- ZrSeS (P3m1, No. 156): r²SCAN+D4 compression modulus 32 GPa
- yttrium nickel aluminum germanide Y2NiAlGe5 (Amm2, No. 38): DFT (r2SCAN) magnetic moment per atom 0.0 μB per atom
- β-SnSe(010) surface: r²SCAN+rVV10 (remark: the crystal distorts in a learned potential) electron affinity at the semilocal level 4.00 eV, E_vac − E_VBM (semilocal DFT) 4.33 eV [experimental value: SnSe (orthorhombic (GeS-type, Pnma)): electron affinity 4.03 eV ((100) face, photoemission plus optical absorption), ionisation energy 4.92 eV ((100) face, XPS secondary cut-off)]
- MnRu4Ga3 intermetallic (I4/mmm, No. 139): OFR2 (remark: the magnetic order is undecided) max. atomic moment 2.55 μ_B, magnetic polarization J 0.00 T, magnitude of the spin polarization at the Fermi level 0.00 %, energy change from FM to the most stable non-FM ordering -5 meV per magnetic atom
- Zr2BS MAX phase: r²SCAN+rVV10 elongation ratio of the Wulff shape 1, flatness of the equilibrium crystal habit 1.02, area fraction of the dominant facet family in the Wulff shape 42 %, average surface energy γ_avg of the Wulff particle 2.024 J m⁻², formation energy at a particle size of 5 nm -1.140 eV/atom, Wadell sphericity of the Wulff polyhedron 0.94
- Li2Cu3Zn (R-3m), (0001) surface: DFT (r2SCAN) r2SCAN-calculated hydrogen adsorption energy ΔE_H -0.40 eV, r2SCAN-calculated sulfur adsorption energy ΔE_S -2.11 eV, r2SCAN adsorption energy of H relative to that of S 1.71 eV
- hafnium zirconium carbide Hf2ZrC2 (R-3m, No. 166), (01-18) face: DFT (r2SCAN) workfunction 3.4 eV
- HgAu2GeSeS3(001) surface (Cm, No. 8): DFT (r2SCAN) (remark: may be polar) surface formation energy 0.7 J m⁻²
- ruthenium germanide RuGe53 (F-43m, No. 216): DFT (r2SCAN) compression modulus 72 GPa
- As2Te2S (P21/c, No. 14), neutral sulfur vacancy (V(S)): r²SCAN+rVV10 total magnetic moment change ΔM upon vacancy formation 0.00 μ_B
- strontium silver germanide SrAgGe2 (Pnma, No. 62): DFT (r2SCAN) mass density 6.13 g/cm3, ΔE vs. competing phases 20 meV atom⁻¹, atomisation energy per atom 3.54 eV/atom, DOS at the Fermi level 0.26 per eV per atom
- nickel platinum silicide NiPt3Si4 (P21/m, No. 11), interstitial copper atom (Cu(i)): DFT (r2SCAN) total magnetic moment of the cell with one extra Cu atom relative to the pristine cell 0.00 μ_B